With GGA-PBE, we obtain for hexagonal ordered Pd2Ge0.5Si0.5 in P-6m2, #187 (fixed Ni4GeSi cell) a D(E) averaged from about 0.2 eV below to about 0.2 eV above E_F of 0.341 states/eV per atom.

With GGA-PBE, we obtain for tetragonal O5SnW in I4mm, #107 (remark: doubtful: it includes the strain energy of another functional's geometry) a formation energy of -1.7 eV atom⁻¹.

Calculations on Ga3P2As in P3m1 (on the lattice of Al3P2As) with LDA (remark: without LO-TO splitting) yield a highest optical phonon frequency at Γ of 364 cm-1.

Calculations on trigonal CdHgSe3Zn in P3m1, #156 with GGA-PBEsol (remark: doubtful) yield a G_H of 16.47 GPa, an isotropic Young's modulus in the Voigt–Reuss–Hill (VRH) scheme of 44.91 GPa, a C11 of 78.11 GPa, a C12 of 43.74 GPa, a C13 of 38.92 GPa and a C33 of 94.41 GPa.

Calculations on C15 Al2Ca (at p = 0.5 GPa) with CHGNet 0.3.0 (machine-learned potential) yield an atomic volume of 21 Å³ per atom. In experiments on Al2Ca (Fd-3m) at ambient pressure, the volume is 21.49 Å³/atom (diffraction).

With GGA-PBEsol, we obtain for tetragonal Co3FeNi3Pt in P4mm, #99 a net magnetic moment μ of 1.3 μB/atom.

With HSE06@PBE, we obtain for monoclinic Cl6Mg2Zn in C2/m, #12 (biaxially strained by +2% in the (100) plane) a calculated direct gap E_g,dir of 6.131 eV.

Calculations on SnHfO4 in Cmmm with rSCAN yield an atomic volume of 12 Å³ per atom.